Calculated properties

Rb3AuS [P63/mmc] was studied in HSE, where its computed minimum direct band gap equals 2.64 eV.
Within HSE, TlAuI$_{2}$ [C2/m, no. 12] is found to have a computed minimum direct band gap of 3.34 eV and a mass per unit volume of 5.97 g/cm^3.
HfTaTeI$_{7}$ [P2, no. 3] was studied in HSE, where its computed minimum direct band gap equals 0.77 eV.
Within HSE, Ba$_{2}$Ag$_{2}$PdS$_{4}$ [C2/m, no. 12] is found to have a computed minimum direct band gap of 2.81 eV.
Y$_{2}$TcO$_{4}$ [Cmce, no. 64] was studied in r²SCAN+rVV10, where its computed minimum direct band gap equals 1.37 eV.
Na$_{4}$SiSe$_{4}$ [P$\bar{4}$2$_{1}$c, no. 114] was studied in HSE, where its computed minimum direct band gap equals 3.00 eV.
PH2Cl [Pnma] was studied in r²SCAN+D4, where its computed minimum direct band gap equals 4.12 eV.
PbMgSiO$_{4}$ [P1, no. 1] was studied in GGA-PBE, where its computed minimum direct band gap equals 3.57 eV.
Within r²SCAN+rVV10, ordered In$_{0.5}$Al$_{0.5}$Cl$_{2}$ [Pnma, no. 62] is found to have a computed minimum direct band gap of 4.29 eV.
BaPbAu$_{2}$Se$_{4}$ [I222, no. 23] was studied in HSE, where its computed minimum direct band gap equals 0.24 eV.
CsLiZnO$_{2}$ [I$\bar{4}$m2, no. 119] was studied in HSE, where its computed minimum direct band gap equals 4.20 eV.
Cs$_{3}$W$_{2}$Cl$_{9}$ [P$\bar{3}$m1, no. 164] was studied in r²SCAN+U+rVV10, where its computed minimum direct band gap equals 3.64 eV.
Within HSE, Na$_{2}$CoS$_{2}$ [Ibam, no. 72] is found to have a computed minimum direct band gap of 3.60 eV and a mass per unit volume of 2.68 g/cm^3.
As measured, KSbF6 (cubic, Ia-3) has a density of 3.457 g/cm³. Within PBE0, KSbF$_{6}$ [R$\bar{3}$, no. 148] is found to have a computed minimum direct band gap of 8.42 eV and a mass per unit volume of 3.49 g/cm^3.
BaYCuTe$_{3}$ [Cmcm, no. 63] was studied in HSE, where its computed minimum direct band gap equals 1.52 eV.
Ac$_{2}$ThSnS$_{3}$ [Cc, no. 9] was studied in HSE, where its computed minimum direct band gap equals 0.54 eV.
MgAlZrN$_{3}$ [R3m, no. 160] was studied in HSE, where its computed minimum direct band gap equals 3.34 eV.
LuSc$_{3}$O$_{6}$ [C2/c, no. 15] was studied in GGA-PBE, where its computed minimum direct band gap equals 3.31 eV.
Ag$_{2}$HgS$_{2}$ [P2$_{1}$/c, no. 14] was studied in HSE, where its computed minimum direct band gap equals 1.68 eV.
BaSi$_{3}$P$_{2}$S$_{4}$ [C2, no. 5] was studied in HSE, where its computed minimum direct band gap equals 3.17 eV.
Experiment gives LiAlSe2 (Pna21) a band gap of 3.6 eV (powder, optical band gap). Within HSEsol, lithium aluminum diselenide (LiAlSe2) [I-42d] is found to have a computed minimum direct band gap of 3.82 eV, a mass per unit volume of 3.49 g/cm^3 and an E$_{hull}$ (compound itself excluded from the hull) of -75 meV per atom.
Within r²SCAN+U+rVV10, RbTiCl$_{3}$ [C2/m, no. 12] is found to have a computed minimum direct band gap of 2.11 eV.
BiSnBr$_{2}$ [P$\bar{3}$m1, no. 164] was studied in HSE, where its computed minimum direct band gap equals 0.37 eV.
AgF8W [P63mc] was studied in r²SCAN+U, where its computed minimum direct band gap equals 0.90 eV.